First-principles data

| Compound | Space group | System | observed | Functional | Remark | Result |
|---|---|---|---|---|---|---|
| TaMo2ReS8 | Imm2 | antimony-on-sulfur substitution (site 4 of 4), 12.5% Sb doping | - | PBE+D3(BJ) | - | length of lattice vector a 3.182 Å; lattice parameter b 25.06 Å; cell length c 5.484 Å; mean dopant–neighbour distance over the 3 closest atoms 2.788 Å; atomic volume change ΔΩ/Ω0 4.185 % |
| In2GaAl3As6 | C2/m | germanium-on-indium substitution, 1-in-6 replacement | - | LDA | - | length of lattice vector a 14.26 Å; lattice parameter b 3.739 Å; cell length c 9.037 Å; mean dopant–neighbour distance over the 8 closest atoms 2.836 Å; atomic volume change ΔΩ/Ω0 -0.702 % |
| MnSnO3 | R3c | - | - | PBE | not the ground state | length of lattice vector a 5.440 Å; cell length c 14.31 Å; crystal density 6.021 g/cm^3; avg. NN distance rNN 2.086 Å; average nearest-neighbor distance around Mn (CN = 6) 2.228 Å |
| Mg2CeLa | Fm-3m | - | - | PBEsol | - | length of lattice vector a 7.697 Å; crystal density 4.772 g/cm^3; avg. NN distance rNN 3.333 Å; closest atom–atom distance 3.333 Å |
| Fe | Cmcm | +1.5% biaxial strain in the (10-10) plane | - | PBE | doubtful | length of lattice vector a 2.495 Å; lattice parameter b 4.221 Å; cell length c 3.943 Å |
| CaMgF4 | I41md | copper-on-calcium substitution, 1-in-4 replacement | - | r2SCAN | - | length of lattice vector a 6.814 Å; cell length c 6.562 Å; mean dopant–neighbour distance over the 6 closest atoms 2.081 Å; atomic volume change ΔΩ/Ω0 -4.254 % |
| Ba2LaCu2TaO8 | P4/mmm | - | a = 3.967, c = 12.052 Å (diffraction) | PBEsol | - | length of lattice vector a 3.956 Å; cell length c 11.90 Å |
| MgZn3O4 | Cm | - | - | PBEsol | - | length of lattice vector a 11.79 Å; lattice parameter b 3.250 Å; cell length c 5.601 Å |
| alpha-SnO | P4/nmm | - | a = 3.803, c = 4.838 Å (black, litharge type), density 6.45 g/cm³ (given as specific gravity) | PBE+D3(BJ) | - | length of lattice vector a 3.838 Å; cell length c 4.748 Å; crystal density 6.397 g/cm^3; avg. NN distance rNN 2.243 Å; mean interlayer d-spacing 4.747 Å |
| Al2PAs | P-4m2 | germanium-on-arsenic substitution, 1-in-8 replacement | - | LDA | - | length of lattice vector a 3.914 Å; cell length c 5.554 Å; mean dopant–neighbour distance over the 4 closest atoms 2.421 Å; atomic volume change ΔΩ/Ω0 0.324 % |
| Bi2Sb2SeSTe4 | - | nanosheet | - | PBE | - | length of lattice vector a 4.270 Å; lattice parameter b 7.394 Å; z_max − z_min of the atomic positions 7.395 Å |
| rock-salt RbH | Fm-3m | - | a = 6.037 Å (rock salt, X-ray diffraction), density 2.59 g/cm³ (rock salt, X-ray density) | PBEsol | - | length of lattice vector a 5.907 Å; crystal density 2.787 g/cm^3; avg. NN distance rNN 2.953 Å; closest atom–atom distance 2.953 Å |
| Mg3ICl5 | P31m | - | - | r²SCAN+D3(BJ) | - | length of lattice vector a 6.404 Å; cell length c 6.278 Å |
| Nb4CoSi | P4/mcc | arsenic-on-silicon substitution, 1-in-4 replacement | - | PBEsol | - | length of lattice vector a 6.140 Å; cell length c 4.977 Å; mean dopant–neighbour distance over the 10 closest atoms 2.664 Å; atomic volume change ΔΩ/Ω0 0.515 % |
| 3R-NbS2 | - | - | a = 3.33, c = 17.91 Å (rhombohedral), density 4.4 g/cm³ (rhombohedral, 298 K) | r²SCAN+D3(BJ) | - | length of lattice vector a 3.330 Å; cell length c 18.15 Å; crystal density 4.489 g/cm^3; avg. NN distance rNN 2.470 Å; mean interlayer d-spacing 6.049 Å |
| HfZr3O8 | Pmm2 | fluorine-on-oxygen substitution (site 6 of 6), 12.5% F doping | - | PBE | - | length of lattice vector a 3.594 Å; lattice parameter b 7.285 Å; cell length c 5.213 Å; mean dopant–neighbour distance over the 2 closest atoms 2.142 Å; atomic volume change ΔΩ/Ω0 -0.357 % |
| CsLaCdN2 | Cmc21 | - | - | PBEsol | - | length of lattice vector a 3.702 Å; lattice parameter b 18.20 Å; cell length c 6.173 Å; crystal density 6.585 g/cm^3; avg. NN distance rNN 2.434 Å; closest atom–atom distance 2.248 Å |
| Pd2Si | P31m | - | - | PBEsol | - | length of lattice vector a 6.460 Å; cell length c 3.457 Å |
| Sr2SnS4 | Ama2 | chlorine-on-sulfur substitution (5-fold site), 6.25% Cl doping | - | PBEsol | - | length of lattice vector a 9.922 Å; lattice parameter b 10.31 Å; cell length c 7.300 Å; ⟨dNN⟩ at the dopant site 2.906 Å; atomic volume change ΔΩ/Ω0 1.576 % |
| SrAlSnH | P3m1 | - | - | r2SCAN | - | length of lattice vector a 4.494 Å; cell length c 5.127 Å; crystal density 4.340 g/cm^3; avg. NN distance rNN 2.187 Å; closest atom–atom distance 1.718 Å |
| 2H-MoSe2 | P63/mmc | Ta substituting for Mo, under +3.6% of biaxial strain in the (0001) plane, 1 in 8 | - | rev-vdW-DF2 | - | length of lattice vector a 3.396 Å; cell length c 12.77 Å; mean dopant–neighbour distance over the 6 closest atoms 2.587 Å; atomic volume change ΔΩ/Ω0 -0.529 % |
| VGe3 | Pm-3n | - | - | PBEsol | - | length of lattice vector a 5.012 Å |
| Ga2ScN3 | P63mc | - | - | PBE | - | length of lattice vector a 3.316 Å; cell length c 16.02 Å |
| MgZnO2 | P-4m2 | - | - | PBEsol | - | length of lattice vector a 3.248 Å; cell length c 4.480 Å |